{"formula": "MgMo2O6", "sg": "P4_2/mnm", "xc": "HSE06", "computed band gap [eV]": 2.2}
{"formula": "SiSbAs", "sg": "Pbam", "xc": "r²SCAN", "computed band gap [eV]": 1.1}
{"formula": "Tl2GeO3", "sg": "C2/c", "xc": "HSE06", "computed band gap [eV]": 2.6}
{"formula": "CdCl2", "sg": "P-3m1", "xc": "an optimally tuned hybrid with spin-orbit coupling", "computed band gap [eV]": 6.6, "lab value": "CdCl2 (R-3m): band gap 6.4 eV (single crystal, near-normal-incidence reflectance)"}
{"formula": "SbB3O6", "sg": "P2_12_12_1", "xc": "HSE06", "computed band gap [eV]": 6.1}
{"formula": "LiGdHg5Cd5Te6Se6", "sg": "P1", "xc": "HSE06", "computed band gap [eV]": 0.8}
{"formula": "MnGa2", "sg": "P-1", "xc": "r²SCAN", "computed band gap [eV]": 0.0}
{"formula": "MgNiF6", "sg": "R-3", "xc": "HSE06", "computed band gap [eV]": 4.2}
{"formula": "La6Ac2O10NF", "sg": "P2/m", "case": "ISPIN = 1", "xc": "r²SCAN", "computed band gap [eV]": 2.7}
{"formula": "PbZr31O64", "sg": "P-42m", "xc": "HSE06", "computed band gap [eV]": 4.2}
{"formula": "MgBeGe2As4", "sg": "I-4", "xc": "HSE06", "computed band gap [eV]": 1.3}
{"formula": "Zr9C6As4", "sg": "C2/m", "xc": "r²SCAN", "computed band gap [eV]": 0.0}
{"formula": "KSc21Te32", "sg": "P2/m", "xc": "HSE06", "computed band gap [eV]": 0.9}
{"formula": "Sr3SbBr3", "sg": "I4_132", "xc": "HSE06", "computed band gap [eV]": 2.3}
{"formula": "Sr7Ge2S6", "sg": "Fmm2", "xc": "HSE06", "computed band gap [eV]": 2.3}
{"formula": "Cs3Zn3As2P", "sg": "Cmcm", "xc": "HSE06", "computed band gap [eV]": 1.1}